compound & symmetry & system & theory & remark & result & observed \\
\hline
RuNi$_{3}$CuAl$_{5}$ & P4mm & - & SevenNet-0 (machine-learned potential) & - & G$_{H}$ 31.31 GPa; aggregate Young's modulus Y (VRH) 87.81 GPa; elastic stiffness constant C$_{11}$ 174.9 GPa; elastic stiffness constant C$_{12}$ 139.2 GPa; elastic stiffness constant C$_{13}$ 138.2 GPa; elastic stiffness constant C$_{33}$ 167.2 GPa & - \\
Tl$_{2}$MnGeTe$_{4}$ & I-42m & (001)-plane biaxial strain: +2.4% & PBEsol & - & V/N 30.0 Å³/atom & unstrained Tl2MnGeTe4 (I-42m): volume = 30.70 Å³/atom (175 K, diffraction) \\
cubic strontium titanate & Pm-3m & (001)-plane biaxial strain: -0.75% & AM05 & - & m$_{e}$* 0.54 m0 & SrTiO3 (Pm-3m): electron mass = 1.8 mₑ (roughly, a density-of-states mass, at light doping, below 9 K, from the electronic specific heat, on Nb-doped single crystals) \\
Ti$_{3}$CoSi$_{4}$ & Pm & - & PET-OMat-S (machine-learned potential) & without LO-TO splitting & maximum zone-center phonon frequency (no LO-TO splitting) 456 cm⁻¹ & - \\